DFT results

HSE06 predicts that CsCl-type strontium monoxide has a calculated E<sub>g</sub> (direct) of 4.38 eV. Experimentally, SrO (Fm-3m) has a smallest direct gap of 5.79 eV (at X, at an unstated temperature, by optical measurements, on a single crystal). G0W0@r2SCAN predicts that As1 In1 Te3 (Cmc2<sub>1</sub>) has a calculated E<sub>g</sub>^G₀W₀ of 0.54 eV. r²SCAN predicts that Co2 Gd1 Si2(104) (I4/mmm) has a surface energy σ of 1.83 J/m². HSE06 predicts that stannite-type Cu<sub>2</sub>CdGeTe<sub>4</sub> has a calculated E<sub>g</sub> (direct) of 0.74 eV. r²SCAN gives Mo2As3P (Cm) a bulk modulus B<sub>0</sub> of 160 GPa. HSE06+D3 predicts that KTaSBr4 (C2) has a volume per atom of 28.8 Å³ per atom. r²SCAN predicts that Ag2 Cu3 (P4/nmm) has a volume per atom of 13.8 Å³ per atom. HSE06 predicts that C1 F5 N1 S2 (P-1) has a calculated E<sub>g</sub> (direct) of 4.52 eV. r²SCAN predicts that the neutral V<sub>Ge</sub> defect in Al2 Ge1 Mg1 N4 (I-42m) has a change in total supercell magnetisation on introducing a vacancy of 0.00 Bohr magnetons. r²SCAN predicts that Al2 O7 Sn2 (C2/c) has a calculated E<sub>g</sub> (direct) of 2.86 eV. r2SCAN+rVV10 gives filled skutterudite LaOs<sub>4</sub>Sb<sub>12</sub> a modulus of rigidity (G) of 63 GPa and a modulus of elasticity in tension of 161 GPa. r²SCAN gives Ge2 La3 Si2 (C2/m) a bulk modulus B<sub>0</sub> of 71 GPa. r²SCAN gives Ga1 In1 O5 Zn2 (P6<sub>3</sub>/mmc) a volume per atom of 11.7 Å³ per atom. DD-r2SCANH with spin-orbit coupling gives Ag1 P1 S3 (C2/m) a calculated band gap of 2.62 eV. r²SCAN gives Bi1 Pd7 Sb16 Sm8 (I-4m2) a bulk modulus B<sub>0</sub> of 74 GPa. r2SCAN+rVV10 gives As2 Mg1 Sn2(01-18) (R-3m) a surface energy σ of 0.52 J/m².